Crystal & Symmetry & System & measured & Theory & Remark & Result \\
\hline
AlIn2N3 & Cmc21 & (001) in-plane biaxial strain of +3% & - & DFT-PBE & - & cell length a 3.503 Å; lattice parameter b 18.44 Å; unit cell dimension c 5.397 Å; crystallographic density D_x 5.688 g cm⁻³; mean NN distance 2.068 Å; shortest Al–neighbor distance in the first coordination shell 1.919 Å \\
AlGa2As3 & P63mc & - & - & PET-MAD-S 1.6 (machine-learned potential) & - & V/N 22.9 A^3/atom \\
ordered InP0.25As0.75 & Pm & - & - & DFT-PBEsol & - & V/N 27.5 A^3/atom \\
Ba6GeN2Te & P-6m2 & - & - & MACE-MPA-0 (machine-learned potential) & - & C11 33.60 GPa; C12 14.85 GPa; C13 -0.28 GPa; C33 43.06 GPa; C44 -29.30 GPa \\
full-Heusler Fe2MnGe & - & - & Fe2MnGe (alloy, P63/mmc): saturation moment per atom 1.275 μB (10 K, SQUID magnetometry up to 5 T) & DFT-PBEsol & not the ground state & net magnetic moment μ 0.75 μ_B/atom \\
TiSnPb2O6 & R3m & - & - & B3LYP & - & calculated band gap 4.16 eV \\
α-quartz SiO2 & P3221 & +2.4% biaxial strain in the (0001) plane & unstrained SiO2 (quartz, P3121): band gap 9.0 eV (approximate) & HSE06@PBE & - & calculated band gap 7.37 eV \\
ordered Sb2Se0.5Te2.5 & C2/m & - & - & DFT (LDA) & - & cell length a 19.71 Å; lattice parameter b 4.211 Å; unit cell dimension c 7.287 Å; crystallographic density D_x 6.660 g cm⁻³; mean NN distance 2.991 Å; lattice angle β of the conventional cell 97.06 deg \\
ordered Cd0.25Zn0.75S & P3m1 & - & - & PET-MAD-S 1.6+D3(BJ) (machine-learned potential) & - & compression modulus 73 GPa \\
antifluorite Rb2S & Fm-3m & at 3 GPa & - & HSE06@PBE & - & calculated direct gap E_g,dir 3.935 eV \\
α-quartz-type AlPO4 & - & (11-20) in-plane biaxial strain of -0.8% & - & PBE+D3 & - & calculated direct gap E_g,dir 6.044 eV \\
Nb2CGe & R-3m & - & - & SevenNet-0 (machine-learned potential) & - & V/N 14.7 A^3/atom \\
ordered In0.5Ga0.5Te & I4/mcm & (001) in-plane biaxial strain of +1.2% & - & CHGNet 0.3.0 (machine-learned potential) & - & V/N 32.1 A^3/atom \\
Ni2PdPt & C2/m & - & - & DFT-PBEsol & - & net magnetic moment μ 0.52 μ_B/atom \\
hexagonal CdS & - & (0001) in-plane biaxial strain of -1.5% & unstrained CdS (wurtzite, P63mc): band gap 2.41 eV (direct) & DFT-HSE06 & - & calculated direct gap E_g,dir 2.127 eV \\
ScN & P63mc & in the unit cell of GaN & unstrained ScN (rock-salt, Fm-3m): smallest direct gap 2.1 eV & DFT-PBE & - & calculated direct gap E_g,dir 3.045 eV \\
GaP & R-3m & - & GaP (phase not stated): band gap 2.26 eV (indirect, approximate) & PBE0@PBE & - & calculated band gap 2.11 eV \\
TiO2-II & - & - & TiO2 (phase not stated): shear modulus 113.54 GPa (single crystal, 298 K), transverse speed of sound 5.13 km/s (298 K), Debye temperature 781 K (298 K, from elastic constants, sound velocities); TiO2 (rutile, P42/mnm): Poisson's ratio 0.28, longitudinal speed of sound 9.2 km/s (single crystal, 298 K, Hill average from single-crystal constants, Brillouin scattering); TiO2 (tetragonal): Young's modulus 280 GPa & PET-OMat-S (machine-learned potential) & - & G_VRH 78.77 GPa; polycrystalline Young's modulus (Hill) 208.9 GPa; Poisson's ratio from the Hill-averaged bulk and shear moduli 0.326; longitudinal sound velocity v_l (polycrystalline) 8.522 km s⁻¹; transverse sound velocity v_t of the polycrystalline aggregate 4.329 km s⁻¹; Debye temperature (elastic) 659.3 K \\
ordered Ge0.5Si0.5O2 & P21 & - & - & DFT-PBE & - & heat of formation -2.19 eV/atom \\
MoVZrSi6 & P2 & (001) in-plane biaxial strain of +0.8% & - & PET-MAD-S 1.6 (machine-learned potential) & - & strain energy per atom 2.086 meV per atom; average in-plane stress (tensile positive) 2.977 GPa \\
GaInPAs & R3m & (0001) in-plane biaxial strain of +1.5% & - & B3LYP & - & calculated band gap 1.00 eV \\
HfNbNi2 & P4/mmm & - & - & PBEsol+SOC & - & DOS(E_F) 1.136 states/eV per atom; average electron speed at the Fermi level 3.094 10⁵ m/s \\
Ni3Zr2Sr2O8 & I4/mmm & - & - & DFT-PBE & - & calculated band gap 0.00 eV \\
LiAsSe2 & R-3m & - & LiAsSe2 (Cc): band gap 1.06 eV (powder) & HSE03 & - & calculated direct gap E_g,dir 1.584 eV \\